How well do first-principles methods describe C4H5F2NO2 (P21/c)?

Volume
- calculated, r²SCAN+rVV10: 8.68 Å³/atom
- calculated, rVV10: 8.9 Å³/atom
- calculated, HSE06+D3(BJ): 9.354 Å³/atom
- calculated, r²SCAN+D3(BJ): 8.867 Å³/atom
- measured: 9.49 Å³/atom (293 K, diffraction)